Simulation summary

When Pb2TiO4 (P4_2/mbc) is calculated with r²SCANh (remark: without LO-TO splitting), the highest phonon wavenumber at q = 0 (without LO–TO splitting) is 670 cm⁻¹. When orthorhombic CaTiO3 is calculated with r2SCAN (remark: without LO-TO splitting), the highest phonon wavenumber at q = 0 (without LO–TO splitting) is 813 cm⁻¹. When Ca2GaAlO5 (Ima2) is calculated with r2SCAN (remark: without LO-TO splitting), the highest phonon wavenumber at q = 0 (without LO–TO splitting) is 816 cm⁻¹. We ran PBEsol+U on Cr2TiO5 (C2/c) (remark: without LO-TO splitting) and found that its highest phonon wavenumber at q = 0 (without LO–TO splitting) is 729 cm⁻¹. We ran r2SCAN on Pa3Rh3Sb4 (I-43d) (remark: without LO-TO splitting) and found that its highest phonon wavenumber at q = 0 (without LO–TO splitting) is 213 cm⁻¹. When LaCdGaTiO6 (Pc) is calculated with r²SCANh (remark: without LO-TO splitting), the highest phonon wavenumber at q = 0 (without LO–TO splitting) is 771 cm⁻¹. When Hf2TiO6 (Pbcn) is calculated with r2SCAN (remark: without LO-TO splitting), the highest phonon wavenumber at q = 0 (without LO–TO splitting) is 819 cm⁻¹. When Sr4BeSi3B2O14 (P1) is calculated with r2SCAN (remark: without LO-TO splitting), the highest phonon wavenumber at q = 0 (without LO–TO splitting) is 1132 cm⁻¹. When SrSi2O5 (Pnma) is calculated with r²SCAN+rVV10 (remark: without LO-TO splitting), the highest phonon wavenumber at q = 0 (without LO–TO splitting) is 1176 cm⁻¹. We ran r²SCAN+D4 on Hf2TeO6 (P21/c) (remark: without LO-TO splitting) and found that its highest phonon wavenumber at q = 0 (without LO–TO splitting) is 801 cm⁻¹. We ran r2SCAN on WO3 (P2_1) (remark: without LO-TO splitting) and found that its highest phonon wavenumber at q = 0 (without LO–TO splitting) is 1076 cm⁻¹. We ran r2SCAN on LiNbO3-type NiTiO3 (remark: without LO-TO splitting) and found that its highest phonon wavenumber at q = 0 (without LO–TO splitting) is 762 cm⁻¹. Measurements on NiTiO3 (R-3) find a highest zone-centre phonon of 705 cm⁻¹ (powder, Raman spectroscopy). When CaGeTe2 (R-3m) is calculated with r²SCAN+rVV10 (remark: without LO-TO splitting), the highest phonon wavenumber at q = 0 (without LO–TO splitting) is 199 cm⁻¹. We ran r2SCAN on CuSi2P3 (Cc) (remark: without LO-TO splitting) and found that its highest phonon wavenumber at q = 0 (without LO–TO splitting) is 519 cm⁻¹. When AlO(OH) (R3m) is calculated with r2SCAN (remark: without LO-TO splitting), the highest phonon wavenumber at q = 0 (without LO–TO splitting) is 2538 cm⁻¹. Experiment gives AlO(OH) (boehmite, orthorhombic, Cmc21) a highest zone-centre phonon of 3290 cm⁻¹ (powder, 300 K, FTIR). When AgTeO3 (P21/m) is calculated with r2SCAN (remark: without LO-TO splitting), the highest phonon wavenumber at q = 0 (without LO–TO splitting) is 769 cm⁻¹. We ran r²SCANh on In2Ti2O7 (Fd-3m) (remark: without LO-TO splitting) and found that its highest phonon wavenumber at q = 0 (without LO–TO splitting) is 827 cm⁻¹. When HgSi2O5 (Pbcn) is calculated with r²SCAN0 (remark: without LO-TO splitting), the highest phonon wavenumber at q = 0 (without LO–TO splitting) is 1315 cm⁻¹. We ran r2SCAN on tetragonal HfO2 (remark: without LO-TO splitting) and found that its highest phonon wavenumber at q = 0 (without LO–TO splitting) is 676 cm⁻¹. Measurements on HfO2 (monoclinic, P21/c) find a highest zone-centre phonon of 774 cm⁻¹ (highest Raman-active mode, Raman spectroscopy). We ran r²SCANh on K2CdSnTeSeS2 (P1) (remark: without LO-TO splitting) and found that its highest phonon wavenumber at q = 0 (without LO–TO splitting) is 335 cm⁻¹. When Mg2Mo3O8 (P6_3mc) is calculated with HSE06 (remark: without LO-TO splitting), the highest phonon wavenumber at q = 0 (without LO–TO splitting) is 875 cm⁻¹. We ran HSEsol on AcAs (Fm-3m) (remark: without LO-TO splitting) and found that its highest phonon wavenumber at q = 0 (without LO–TO splitting) is 102 cm⁻¹. When La14Ti12O45 (P-3) is calculated with r²SCANh (remark: without LO-TO splitting), the highest phonon wavenumber at q = 0 (without LO–TO splitting) is 825 cm⁻¹. We ran HSEsol on Re2GaAlSi2 (P4mm) (remark: without LO-TO splitting) and found that its highest phonon wavenumber at q = 0 (without LO–TO splitting) is 495 cm⁻¹.